When the (11-20) Pt<sub>3</sub>P<sub>2</sub> surface (space group P6/mmm) is calculated with DFT-r2SCAN, the specific surface energy is 0.1 J m-2.
When CuI:S ([S] = 10^15.1 cm⁻³, growth temperature 300 °C, anion share 1) is calculated with VASP (PBEsol with hybrid band edges), the common logarithm of the number of holes per cubic centimeter is 19.34, the log₁₀ of the concentration of compensating charges in cm⁻³ is 17.4, the common logarithm of the solubility per cubic centimeter is 18.73 and the dopant supersaturation is -0.221 eV.
When the (01-12) BaCN<sub>2</sub> surface (space group R-3m) is calculated with r2SCAN+rVV10, the IP is 4.0 eV.
We ran DFT-r2SCAN on BiCl3 (space group Cmcm) and found that its cell volume per atom is 26 Å³/atom. In the lab, BiCl3 (Pna21) shows a volume of 27.58 Å³/atom (diffraction).
We ran DFT-r2SCAN on Br|Ge3Si2|Br at −1.5% strain with 20×10¹² electrons per cm² and found that its electric-field-induced change in E<sub>g</sub> is 175 meV and its capacitance-equivalent oxide thickness is 1.59 nm.
We ran DFT-r2SCAN on Li<sub>11</sub>Ir<sub>7</sub>Pt<sub>4</sub>Ga<sub>22</sub> (space group R-3m) and found that its cell volume per atom is 14 Å³/atom.
We ran DFT-r2SCAN on BaSm2PdO5 (space group P4/mbm) (remark: 4f levels left out) and found that its computed bandgap is 2.6 eV.
When KAs<sub>4</sub>O<sub>6</sub>I (space group P6/mmm) is calculated with vdW-DF3-opt2, the formation energy per atom is -1.4 eV per atom.
We ran Quantum ESPRESSO (PBE, equivalent core) on the F–Si(O)–Si–H dimer at a strain of +1% and found that its right-atom Si 2p core level shift is -0.01 eV.
We ran DFT-r2SCAN on Fe<sub>3</sub>CdAlB<sub>3</sub> (space group Cmcm) and found that its density is 6.64 g/cm³, its ΔE vs. competing phases is 92 meV per atom, its E<sub>coh</sub> is 4.82 eV per atom and its density of states at the Fermi level is 0.41 per eV per atom.
We ran DFT-PBE on the (10-12) hcp Lu surface and found that its workfunction is 2.9 eV. In experiments on Lu (hcp, P63/mmc), the work function is 3.3 eV.
We ran DFT-HSE06 on BaMg<sub>2</sub>Bi<sub>2</sub> (space group P-3m1) and found that its net spin moment is 0.0 μB/atom.